At the GGA-PBEsol level, C4FeSc3 (Immm) shows a volume of 10.8 Å³/atom. In the lab, it shows a volume of 11.16 Å³/atom (293 K, diffraction).
According to PET-OMat-S (machine-learned potential), Ba2HfTe6Zr (P-3m1) (under 1 GPa) has a volume of 33.8 Å³/atom.